First-principles data

At the HSE06@PBE level, ordered Cd0.5Hg0.5S (space group #115) (+6.75% shear deformation between [110] and [001]) shows a calculated bandgap energy of 1.04 eV.
At the B3LYP level, ordered HfS0.5Se1.5 (space group #156) (-0.5% (0001) biaxial strain) shows a calculated bandgap energy of 1.35 eV. Experimentally, unstrained HfS0.5Se1.5 (alloy, P-3m1) has a band gap of 1.35 eV (300 K, optical absorption edge).
According to DFT (LDA), stannite copper manganese tin selenide has a calculated bandgap energy of 0.00 eV. Measurements on Cu2MnSnSe4 (kesterite, I-4) find a band gap of 0.88 eV (direct).
According to hybrid DFT (HSE06), TiSbI (space group P3m1) (at 1 GPa) has a calculated bandgap energy of 0.57 eV.
At the PBE0 level, lead titanium tin oxide (Pb2TiSnO6) (space group #99) shows a calculated bandgap energy of 3.65 eV.
At the HSEsol level, Zn2SSe (space group P3m1) shows a calculated bandgap energy of 2.34 eV.
At the DFT (LDA) level, trigonal Te (space group P3121) (+2% biaxial strain in the (0001) plane, other dimensions held) (remark: doubtful: the gap is so narrow that the bands may be crossed or inverted) shows a calculated bandgap energy of 0.04 eV. Experiment gives unstrained Te (P3121) a band gap of 0.33 eV (0 K).
According to DFT-PBE, NbW2Mo (space group Cmm2) (-1% biaxial strain in the (010) plane) has a calculated bandgap energy of 0.00 eV.
According to PBE0@PBE, a 2D form of ordered PbS0.5Se0.5 (-1.5% in-plane biaxial strain) has a calculated bandgap energy of 2.21 eV.
At the B3LYP level, scandium aluminum indium nitride (Sc2AlInN4) (space group #8) shows a calculated bandgap energy of 2.91 eV.
At the HSE06@PBE level, ordered Ge0.75Si0.25O2 (space group #12) (uniaxially strained by +1.5% along [100]) shows a calculated bandgap energy of 4.12 eV.
At the r²SCAN+D3(BJ) level, SnGeSi4P8 (space group #6) shows a calculated bandgap energy of 0.00 eV.
At the DFT (r2SCAN) level, SrGaGeH (space group #156) (+2% (10-10) biaxial strain) shows a calculated bandgap energy of 0.66 eV.
At the DFT-PBEsol level, strontium titanium ruthenium oxide (Sr2TiRuO6) (space group #123) (+1.6% (001) biaxial strain) shows a calculated bandgap energy of 0.00 eV.
According to GW (G0W0@PBE), MoSSe (space group #187) (+6.75% shear deformation between [1-100] and [0001]) has a calculated bandgap energy of 1.08 eV. When MoSSe (Janus 1H monolayer, P3m1) is measured, the optical gap is 1.75 eV (monolayer, 77 K, photoluminescence).
According to DFT (r2SCAN), germanium monosulfide (space group #186) (P = 2 GPa) has a calculated bandgap energy of 0.73 eV. Experiment gives GeS (orthorhombic, Pnma) at ambient pressure a band gap of 1.8 eV.
According to WC, nickel oxide (space group #166) (+3% (11-20) biaxial strain) has a calculated bandgap energy of 0.67 eV. In experiments on unstrained NiO (R-3m), the band gap is 4.0 eV (powder, O K-edge x-ray emission and absorption).
At the DFT (r2SCAN) level, hafnium titanium vanadium nitride (HfTiVN3) (space group #156) (+1.6% biaxial strain in (10-10), no Poisson relaxation) shows a calculated bandgap energy of 0.00 eV.
At the HSE06@PBE level, hafnium tin oxide (HfSnO4) (space group #65) (+1% (001) biaxial strain) shows a calculated bandgap energy of 4.09 eV.
According to DFT-PBE, m-lithium zirconate has a calculated bandgap energy of 3.92 eV. In experiments on Li2ZrO3 (C2/c), the smallest direct gap is 5.5 eV (powder, UV-vis diffuse reflectance).
At the DFT (r2SCAN) level, ordered Sn0.5Ge0.5O2 (space group #65) (+5.4% shear deformation between [001] and [010]) shows a calculated bandgap energy of 1.67 eV.
At the DFT (r2SCAN) level, GeSi2C2Sn (space group #44) (+1.5% biaxial strain in (010), no Poisson relaxation) shows a calculated bandgap energy of 0.00 eV.
At the HSE06+D3(BJ) level, lithium magnesium arsenide (LiMgAs) (space group #129) shows a calculated bandgap energy of 0.00 eV.
According to DFT-PBE, Hf3SnO8 (space group Pmm2) has a calculated bandgap energy of 2.98 eV.